Compound & Space group & System & Theory & Remark & Result & experiment \\
\hline
B1 NaF & - & - & DFT (PBEsol) & - & calculated band gap E$_g$ 6.18 eV & band gap 11.5 eV (approximate value) \\
hexagonal FeSb & P6$_3$/mmc, hexagonal & (10-10) slab, 13.7 Å thick & DFT (PBE) & - & calculated band gap E$_g$ 0.00 eV & - \\
Zr2N & P42/mnm & (100) surface, 13.4 Å film & DFT (PBEsol) & - & electronic density of states near the Fermi level (within about 0.2 eV) 0.808 states/eV per atom & - \\
beta-MnO2 & P42/mnm & (100) surface, 4.5 Å film & DFT (PBE) & not the ground state & ⟨d$_{NN}$⟩ 1.820 Å; slab thickness between the outermost nuclei 3.941 Å; shortest interatomic distance 1.820 Å & - \\
monoclinic TaNbAl$_6$ & C2/m, monoclinic & substitutional Ga on the Al site (next to 8 Al, 2 Nb and 2 Ta), sublattice concentration 1/18 & DFT (PBEsol) & - & substitution energy E$_{sub}$ 0.00 eV & - \\
Si3GeC4 & P-43m & - & MACE-MPA-0+D3(BJ) (machine-learned potential) & - & volume per atom 10.7 Å^3/atom & - \\
CuAl4 & - & (001) film, about 12 Å thick ({311} on the underlying cubic axes) & DFT (PBE) & - & lattice parameter a 2.836 Å; lattice parameter b 9.197 Å; ⟨d$_{NN}$⟩ 2.645 Å; distance between the outermost atomic planes 10.32 Å & - \\
orthorhombic WMo$_2$ & Cmcm, orthorhombic & (001) slab, 11.1 Å thick & DFT (PBEsol) & - & surface energy γ 3.28 J m-2 & - \\
ZrSiC2 & R3m & (11-20) surface, 6.6 Å film & DFT (PBE) & - & electron affinity (EA) 2.53 eV & - \\
tetragonal LiMnAs & P4/nmm, tetragonal & (100) slab, 3.8 Å thick & DFT (PBE) & not the ground state; doubtful: it includes the strain energy of another functional's geometry & surface energy γ 0.71 J m-2 & - \\
orthorhombic Ni$_2$GaAs & Pmn2$_1$, orthorhombic & (100) slab, 6.9 Å thick & DFT (PBE) & doubtful: it includes the strain energy of another functional's geometry & surface energy γ 1.22 J m-2 & - \\
monoclinic Mn$_2$V$_2$O$_7$ & C2/m, monoclinic & - & DFT-LDA & - & bulk modulus 142 GPa & - \\
monoclinic PdSeS & P2$_1$/c, monoclinic & neutral S vacancy, vs. pure elements, 24 atoms/cell & PW91 & doubtful: it includes the strain energy of another functional's geometry & energy of formation 1.91 eV & - \\
rhombohedral WRu$_3$O$_8$ & R-3, rhombohedral & substitutional F on the O site (next to 3 Ru), with 12.5% fluorine & TPSS & - & electronic density of states near the Fermi level (within about 0.4 eV) 0.535 states/eV per atom & - \\
zinc-blende GaAs & F-43m & - & HSE06@PBE & - & calculated band gap E$_g$ 0.77 eV & band gap 1.42 eV (zincblende, 300 K, spectroscopic ellipsometry) \\
Ti2SiGe & P2/m & neutral Ti vacancy, 24-atom cell, from the pure elements & DFT (PBE) & - & energy of formation 1.82 eV & - \\
monoclinic CdZn$_2$SSe$_2$ & Cm, monoclinic & - & HSE06@PBE & - & calculated band gap E$_g$ 1.85 eV & - \\
trigonal In$_2$SeS & P-3m1, trigonal & 2D sheet, 2L & HSEsol & - & calculated band gap E$_g$ 2.00 eV & - \\
CsCl-type RhAl & - & (110) slab, 6.4 Å thick & DFT (PBEsol) & - & work function 4.85 eV & - \\
MoSSe & P63mc & sheet, 1 layer & DFT-LDA & doubtful & electron affinity (EA) 4.57 eV & - \\
palmierite-type Sr$_3$P$_2$O$_8$ & - & substitutional F on the O site (2-fold site), with 12.5% fluorine & r2SCAN meta-GGA & - & total spin magnetic moment of the cell 1 μ_B; maximum spin magnetic moment on a single atom 0.286 μ_B & - \\
monoclinic MgHg$_4$S$_5$ & Cm, monoclinic & substitutional In on the Hg site (site 1 of 4), sublattice concentration 1/12 & SCAN & - & calculated E$_{gap}$ (HOMO-LUMO) 0.000 eV & - \\
trigonal Ga$_4$Al$_3$BN$_4$As$_4$ & P3m1, trigonal & - & DFT (PBE) & doubtful: it includes the strain energy of another functional's geometry & ΔE$_f$ -0.19 eV atom⁻¹ & - \\
trigonal ZrTe$_2$ & P-3m1, trigonal & neutral O interstitial defect, calculated in a cell of 27 atoms & r2SCAN meta-GGA & - & electronic density of states near the Fermi level (within about 0.4 eV) 0.259 states/eV per atom & - \\